delafossite AgGaO2 in #166 by optB86b-vdW => lattice constant a 3.006 Å, lattice constant c 18.681 Å [experimental value: a = 2.989, c = 18.523 Å (3-layer polytype, powder XRD)]
tetragonal BaWO4 by HSEsol (remark: the highest polar mode's) => TO phonon at Γ 831 cm⁻¹
trirutile NiTa2O6 by HSEsol => calculated band gap 4.4 eV
orthopyroxene MnGeO3 by revPBE => volume 13 Å³/atom [experimental value: volume = 12.07 Å³/atom (diffraction)]